{"formula": "powellite (calcium molybdate)", "xc": "r2SCAN+D3(BJ)-ATM", "average volume per atom [Å^3/atom]": 12.8, "measured": "volume = 12.99 Å³/atom (298 K, diffraction)"}
{"formula": "monoclinic MgWSe₄", "sg": "P2/c, No. 13", "xc": "r2SCAN", "remark": "without LO-TO splitting", "highest-frequency Γ mode without LO–TO splitting [cm^-1]": 274}
{"formula": "rhombohedral MgZn₃S₂Te₂", "sg": "R3m, No. 160", "xc": "PET-OMAD-S (machine-learned potential)", "average volume per atom [Å^3/atom]": 24.4}
{"formula": "cubic MgYAuGa", "sg": "F-43m, No. 216", "case": "uniaxial strain ∥ [110]: +1%", "xc": "MACE-MPA-0 (machine-learned potential)", "remark": "without LO-TO splitting", "highest-frequency Γ mode without LO–TO splitting [cm^-1]": 191}
{"formula": "rhombohedral Na₂InRhCl₆", "sg": "R3, No. 146", "case": "in the unit cell of Na₂LiRhCl₆", "xc": "HSE06", "remark": "without LO-TO splitting", "highest-frequency Γ mode without LO–TO splitting [cm^-1]": 272}
{"formula": "trigonal Cd₂SrO₃", "sg": "P-3m1, No. 164", "xc": "HSE12", "calculated min. direct gap [eV]": 2.641}
{"formula": "orthorhombic SrCdIn", "sg": "Imm2, No. 44", "xc": "r2SCAN+SOC", "density of electronic states g(E) within roughly 0.4 eV on either side of the Fermi level [states/eV per atom]": 0.387}
{"formula": "Ir6Zn3ZrAl2", "sg": "Immm", "xc": "PET-OMat-S (machine-learned potential)", "E_f [eV per atom]": -0.62}
{"formula": "tetragonal Li₂GeMoN₄", "sg": "I-4, No. 82", "xc": "PET-OMAD-S (machine-learned potential)", "lowest zone-center optical phonon frequency (negative if imaginary) [cm^-1]": 240.2}
{"formula": "tetragonal CaIr₂SiPb", "sg": "I4mm, No. 107", "xc": "PET-OMAD-S (machine-learned potential)", "E_f [eV per atom]": -0.47}
{"formula": "monoclinic InGa₃P₃As", "sg": "Cm, No. 8", "xc": "PET-OMAD-S (machine-learned potential)", "average volume per atom [Å^3/atom]": 22.0}
{"formula": "cubic MgBe₃Se₄", "sg": "P-43m, No. 215", "xc": "HSE06", "calculated E_gap [eV]": 3.66}
{"formula": "monoclinic BeAu₂I₃Br", "sg": "Cm, No. 8", "xc": "SevenNet-l3i5 (machine-learned potential)", "E_f [eV per atom]": -0.40}
{"formula": "monoclinic SrCaCd₄O₆", "sg": "C2, No. 5", "xc": "HSE06", "calculated E_gap [eV]": 2.22}
{"formula": "rhombohedral LaHBrI", "sg": "R3m, No. 160", "case": "at 0.5 gigapascals", "xc": "r2SCAN+D3(BJ)", "remark": "without LO-TO splitting", "highest-frequency Γ mode without LO–TO splitting [cm^-1]": 955}
{"formula": "tetragonal ScRh₂PtB", "sg": "P4/mmm, No. 123", "xc": "PET-OMat-S (machine-learned potential)", "average volume per atom [Å^3/atom]": 14.3}
{"formula": "tetragonal ordered Ga₀.₈Al₀.₂P", "sg": "I-4m2, No. 119", "xc": "r2SCAN", "lowest zone-center optical phonon frequency (negative if imaginary) [cm^-1]": 81.32, "directionally averaged lattice thermal conductivity κL at 300 K [W m⁻¹ K⁻¹]": 50.22, "phonon thermal conductivity perpendicular to the c-axis at 300 K [W m⁻¹ K⁻¹]": 58.35, "average lattice thermal conductivity of the isotopically pure crystal at 300 K [W m⁻¹ K⁻¹]": 52.38}
{"formula": "SrGa2H2", "sg": "P-3m1", "xc": "PET-OMat-S (machine-learned potential)", "average volume per atom [Å^3/atom]": 15.8, "measured": "volume = 15.71 Å³/atom (diffraction)"}
{"formula": "Ca2Pd2Zn", "sg": "Immm", "xc": "PET-OMAD-S (machine-learned potential)", "lowest zone-center optical phonon frequency (negative if imaginary) [cm^-1]": 91.54}
{"formula": "orthorhombic TiMoRu₂", "sg": "Cmcm, No. 63", "case": "in the unit cell of TiTaRu₂", "xc": "HISS", "calculated E_gap [eV]": 0.00}
{"formula": "LiScC", "sg": "F-43m", "xc": "mTASK", "effective mass of electrons [m0]": 0.85}
{"formula": "tetragonal AuPd", "sg": "I4₁/amd, No. 141", "case": "in the unit cell of AuCu", "xc": "HSE06", "density of electronic states g(E) within roughly 0.2 eV on either side of the Fermi level [states/eV per atom]": 0.268, "average electron speed at the Fermi level [10⁵ m/s]": 6.811}
{"formula": "trigonal InGa₂Al₃Sb₆", "sg": "P3m1, No. 156", "xc": "MACE-MPA-0 (machine-learned potential)", "average volume per atom [Å^3/atom]": 30.8}
{"formula": "tetragonal Fr₂CsScF₆", "sg": "I4/m, No. 87", "xc": "PET-MAD-S 1.6 (machine-learned potential)", "remark": "doubtful: the cell is unstable against strain in DFT", "C11 [GPa]": 45.52, "C12 [GPa]": 38.75, "C13 [GPa]": 20.56, "C33 [GPa]": 65.89, "C44 [GPa]": -4.29}